DFT results

L12 FePd3
functional: r²SCAN
DOS at the Fermi level: 0.487 states/eV per atom
mean Fermi velocity ⟨vF⟩: 4.137 10⁵ m/s
spin polarization near the Fermi level: -44.63 %
maximum local spin moment: 3.568 Bohr magnetons
experimental value: ordered moment = 2.86 μB (for Fe, ordered alloy, neutron diffraction)

monoclinic ZrO2 (No. 14), -4.5% biaxial strain in the (001) plane, other dimensions held
functional: rigid-ion Morse (force field)
strain energy: 106.1 meV/atom
mean in-plane stress σ∥ (positive = tensile): -34.93 GPa

monoclinic ordered Sn0.5Si0.5O2 (No. 4), -0.75% uniaxial strain along [001]
functional: GGA-PBEsol
remark: doubtful
direction-averaged hole mass mh (harmonic mean): 5.774 m_e

In2BP2As (Imm2)
functional: GGA-PBEsol
G_Hill: 44.66 GPa
Hill-averaged Young's modulus: 113.0 GPa
Poisson's ratio (Hill): 0.266
empirically estimated Vickers hardness: 6.744 GPa
longitudinal acoustic velocity (polycrystalline average): 5.276 km s⁻¹

Pb3F5Br (Cmc21), at 4.5 GPa
functional: LDA
cell volume per atom: 16.6 Å3/atom

CdCuW2O8 (P2)
functional: SevenNet-0 (machine-learned potential)
remark: without LO-TO splitting
top zone-centre optical mode: 850 cm^-1

MnP-type FeAs, at 20 GPa
functional: GGA-PBE
cell volume per atom: 12.2 Å3/atom
experimental value: FeAs (Pnma) at ambient pressure: volume = 13.81 Å³/atom (diffraction)

orthorhombic cesium copper manganese fluoride (CsCuMnF5) (No. 74)
functional: PBE+U
unit-cell edge length a: 6.713 Å
b lattice parameter: 7.726 Å
cell length c: 10.74 Å

Sb3InO4Te2 (Amm2), at 8 GPa
functional: GGA-PBEsol
unit-cell edge length a: 5.253 Å
b lattice parameter: 5.275 Å
cell length c: 11.88 Å
mass per unit volume: 8.064 g/cm^3
mean nearest-neighbor separation: 2.366 Å
average distance from the Te site to the atoms in its nearest-neighbour shell: 3.362 Å

PtS2, sheet
functional: GGA-PBE
unit-cell edge length a: 3.571 Å
mean nearest-neighbor separation: 2.400 Å
distance between the outermost atomic planes: 2.456 Å

monoclinic Li4Co3OF8 (No. 8), -1% biaxial strain in the (100) plane
functional: GGA-PBEsol
maximum local spin moment: 2.536 Bohr magnetons
strain energy: 1.016 meV/atom
mean in-plane stress σ∥ (positive = tensile): -1.753 GPa

L12 Fe3Ni (Pm-3m), -1% uniaxial strain along [001]
functional: GGA-PBE
net magnetization: 1.71 μB/atom

hexagonal WSeTe (No. 187)
functional: HSE06@PBE
theoretical lowest direct band-gap energy E_dir: 1.133 eV

rhombohedral niobium vanadium carbide (NbVC2) (No. 166)
functional: GGA-PBE
theoretical VBM–CBM gap: 0.00 eV

orthorhombic GeO2 (No. 20)
functional: PET-OMAD-S (machine-learned potential)
cell volume per atom: 16.3 Å3/atom
experimental value: GeO2 (P42/mnm): volume = 9.21 Å³/atom (diffraction)

cubic perovskite CaMoO3 (Pm-3m), at 3 GPa
functional: GGA-PBE
remark: without LO-TO splitting
top zone-centre optical mode: 677 cm^-1

half-Heusler NiMnSb (F-43m)
functional: TPSS
theoretical VBM–CBM gap: 0.00 eV
experimental value: band gap = 0 eV (C1_b half-Heusler, metallic, no gap)

hexagonal barium tin sulfide (BaSnS3) (No. 194)
functional: revPBE
elastic stiffness constant C44: -200.3 GPa

GeSi5N8 (Pm), -3.6% biaxial strain in the (100) plane
functional: r²SCAN
lowest zone-center optical phonon frequency (negative if imaginary): 154.4 cm^-1
⟨ε∞⟩: 4.079
orientationally averaged refractive index in the long-wavelength limit: 2.020

monoclinic indium gallium aluminum antimonide (InGa2AlSb4) (No. 8), at 3 GPa
functional: GGA-PBEsol
d_max from In to its first coordination shell: 2.758 Å
volume change: -5.287 %

tetragonal hafnium molybdenum nitride (HfMo3N4) (No. 123)
functional: LAK
DOS at the Fermi level: 0.674 states/eV per atom

trigonal Tl-Ga-Bi compound TlGaBi2 (No. 156)
functional: GGA-PBE
mass per unit volume: 7.546 g/cm^3
mean nearest-neighbor separation: 2.861 Å
unit-cell edge length a: 4.732 Å
cell length c: 7.854 Å
average distance from the Tl site to its 4 nearest neighbors: 2.988 Å

orthorhombic indium tantalum oxide (InTaO4) (No. 65)
functional: GW (G0W0 from PBE)
theoretical lowest direct band-gap energy E_dir: 3.807 eV

W4PBr (P4mm), on the lattice of W4PI
functional: rev-vdW-DF2
mean nearest-neighbor separation: 2.699 Å
average distance from the Br site to its 13 nearest neighbors: 3.300 Å

cubic lithium strontium titanium hydride (LiSrTiH6) (No. 216), -1% uniaxial strain along [111]
functional: PET-OMat-S+D3(BJ) (machine-learned potential)
strain energy: 0.229 meV/atom
axial stress under uniaxial loading (tensile positive): -0.591 GPa

HfZrTiN3 (C2/m), +0.5% biaxial strain in the (001) plane
functional: PET-OMat-S (machine-learned potential)
cell volume per atom: 11.3 Å3/atom

rhombohedral ordered Ge0.1Si0.9 (No. 160), +2% uniaxial strain along [1-100], other dimensions held
functional: Tersoff (force field)
strain energy: 4.383 meV/atom
axial stress under uniaxial loading (tensile positive): 3.424 GPa

orthorhombic Li-Zr-Ni-In compound LiZr2NiIn (No. 65), -1% biaxial strain in the (001) plane
functional: GGA-PBE
N(E) within ~0.2 eV of EF: 0.842 states/eV per atom
strain energy: 1.003 meV/atom
mean in-plane stress σ∥ (positive = tensile): -0.818 GPa

Al4C2Ge (R3m)
functional: PET-MAD-S 1.6 (machine-learned potential)
cell volume per atom: 14.0 Å3/atom

trigonal magnesium zinc oxide (MgZn2O3) (No. 156), -1% biaxial strain in the (0001) plane
functional: GGA-PBEsol
theoretical VBM–CBM gap: 1.21 eV
experimental value: MgZn2O3 (alloy, P63mc): band gap = 3.99 eV (film, optical transmission)

tetragonal iron cobalt gallium carbide (Fe3Co3Ga2C) (No. 99), at 1.5 GPa
functional: GGA-PBEsol
N(E) within ~0.2 eV of EF: 0.730 states/eV per atom
spin polarization near the Fermi level: -63.34 %
maximum local spin moment: 2.406 Bohr magnetons

rhombohedral cadmium zinc sulfide (Cd5ZnS6) (No. 146)
functional: GGA-PBE
direction-averaged hole mass mh (harmonic mean): 0.362 m_e